| crystal | symmetry | system | observed | functional | remark | result |
|---|---|---|---|---|---|---|
| SC16 AlAs | - | - | AlAs (F-43m): volume 22.67 Å³/atom (diffraction) | LAK | - | cell volume per atom 21.9 Å³ per atom |
| orthorhombic Si5C3Ge2 | Imm2, no. 44 | (001)-plane biaxial strain: +2% | - | PET-OMat-S (machine-learned potential) | - | energy relative to the unstrained structure 7.131 meV per atom; average in-plane stress (σxx + σyy)/2 (tensile > 0) 4.006 GPa |
| ThMn12-type Be12Ti | - | - | - | PBE | - | cell volume per atom 8.5 Å³ per atom |
| trigonal TaSi5C6 | P3m1, no. 156 | (11-20)-plane biaxial strain: -1.6% | - | GFN1-xTB (tight binding) | - | mean density of states in a window of roughly ±0.4 eV centred on EF 0.219 states/eV per atom; energy relative to the unstrained structure 7.454 meV per atom; average in-plane stress (σxx + σyy)/2 (tensile > 0) -6.538 GPa |
| tetragonal ordered In0.5Al0.5P | P-4m2, no. 115 | under uniaxial strain of +2.4% in the [001] direction | - | GFN1-xTB (tight binding) | - | energy relative to the unstrained structure 2.215 meV per atom; uniaxial stress (tension positive) 1.278 GPa |
| monoclinic Ag2CuSn | Pm, no. 6 | under uniaxial strain of +2.4% in the [010] direction | - | PET-MAD-S 1.6 (machine-learned potential) | - | cell volume per atom 17.4 Å³ per atom |
| Hf3TiN4 | Pm-3m | - | - | PBEsol | - | mean density of states in a window of roughly ±0.2 eV centred on EF 0.377 states/eV per atom |
| Cr3WMo2N6 | Cm | - | - | PBEsol | - | shortest Mo–neighbor distance in the first coordination shell 2.043 Å; first-shell Mo bond distance (max.) 2.177 Å |
| monoclinic ordered Zr0.2Ti0.8N | C2/m, no. 12 | -3% [010] uniaxial strain, lateral dimensions fixed | - | PBEsol | - | mean nearest-neighbour distance 2.070 Å; shortest Ti–neighbor distance in the first coordination shell 2.047 Å; first-shell Ti bond distance (max.) 2.202 Å |
| tetragonal ordered Ta0.5Nb0.5N | P4/mmm, no. 123 | - | - | TPSS | - | mean density of states in a window of roughly ±0.2 eV centred on EF 0.388 states/eV per atom; mean carrier speed at the Fermi energy 8.811 10⁵ m/s |
| trigonal RuCoNi | P3m1, no. 156 | (0001)-plane biaxial strain: +2% | - | WC | - | mean density of states in a window of roughly ±0.2 eV centred on EF 1.470 states/eV per atom; mean carrier speed at the Fermi energy 2.923 10⁵ m/s; near-EF spin polarization -18.97 %; largest atomic spin magnetic moment 1.400 μB |
| Sc5InN6 | Cmmm | +2% biaxial strain in the (100) plane, other dimensions held | - | r2SCAN | - | calculated E_gap 0.81 eV |
| β-GaN | - | under 4 GPa pressure | GaN (zincblende, F-43m) at ambient pressure: band gap 3.23 eV (298 K) | GW (G₀W₀@PBE) | - | calculated direct band gap 2.792 eV |
| orthorhombic Ba2ZrTiO6 | Pmm2, no. 25 | (001)-plane biaxial strain: -2.25% | - | rigid-ion Morse (force field) | doubtful | energy relative to the unstrained structure 16.49 meV per atom; average in-plane stress (σxx + σyy)/2 (tensile > 0) -8.922 GPa |
| AlCo | Pm-3m | on the lattice of TiCo | - | PBEsol | - | mean nearest-neighbour distance 2.548 Å; average nearest-neighbor distance at the 8-coordinate Al site 2.548 Å |
| cubic Y3TlZnP4 | P-43m, no. 215 | - | - | LDA | - | lowest zone-centre optic mode frequency (negative when imaginary) 56.52 1/cm |